First-principles data

At the PBEsol level, tetragonal CuRhTa2 (space group I4/mmm) shows a mass density of 14.68 g/cm³, an avg. NN distance r_NN of 2.754 Å, a cell length a of 3.894 Å, a c lattice constant of 7.881 Å and an average Rh-site bond length (12 nearest neighbors) of 2.765 Å.

According to MACE-MPA-0 (machine-learned potential), tetragonal AlB2N2P (space group I-4m2) has a min. optical phonon freq. at Γ (imag. as negative) of 221.8 cm⁻¹.

At the PBEsol level, tetragonal Al5CuTaW (space group P4/mmm) shows a mass density of 7.865 g/cm³, an avg. NN distance r_NN of 2.662 Å, a cell length a of 3.764 Å, a c lattice constant of 8.392 Å and an average Ta-site bond length (12 nearest neighbors) of 2.744 Å.

According to PBE+D3(BJ), AlBP2 (space group P-4m2) (at 15 GPa) (remark: doubtful: the gap is so narrow that the bands may be inverted) has a directional harmonic mean hole mass ⟨1/m_h*⟩⁻¹ of 0.315 mₑ.

At the r2SCAN level, Cu3LaAl2O6 (space group C2/m) (remark: doubtful: the cell and its end members may not have kept one structure) shows an E_mix (ref. CuAlO2 and CuLaO2, both R-3m) of 150.9 meV atom⁻¹.

According to PBEsol, KTaO3 (space group Pm-3m) (-2.4% biaxial strain in the (001) plane) (remark: doubtful) has a directional harmonic mean hole mass ⟨1/m_h*⟩⁻¹ of 1.407 mₑ.

At the SevenNet-0 (machine-learned potential) level, tetragonal AlNbRu2 (space group P4/mmm) shows an E_f of -0.55 eV per atom.

When RuO2 (P42/mnm) is measured, the volume is 10.46 Å³/atom (diffraction). At the r²SCAN+D3(BJ) level, RuO2 (space group P42/mnm) shows a cell volume per atom of 10.3 Å³ per atom.

At the PET-OMAD-S (machine-learned potential) level, monoclinic MoNb (space group P2_1/m) shows a bulk modulus B_0 of 201 GPa.

Measurements on BN (w-BN, P63mc) at ambient pressure find a = 2.55, c = 4.213 Å (298 K, X-ray structural analysis). Measurements on BN (wurtzite, P63mc) at ambient pressure find a density of 3.48 g/cm³ (300 K). According to PBEsol, w-BN (space group P6_3mc) (under 10 GPa) has a cell length a of 2.521 Å, a c lattice constant of 4.171 Å, a mass density of 3.589 g/cm³, an avg. NN distance r_NN of 1.547 Å, a shortest B–neighbor distance in the first coordination shell of 1.547 Å and a maximum first-shell bond length around boron of 1.561 Å.

According to PBE, cubic Nb3Sb (space group Pm-3n) has a min. optical phonon freq. at Γ (imag. as negative) of 104.4 cm⁻¹.

According to PET-OMAD-S (machine-learned potential), Y4SbP3 (space group Pm-3m) has a cell volume per atom of 23.8 Å³ per atom.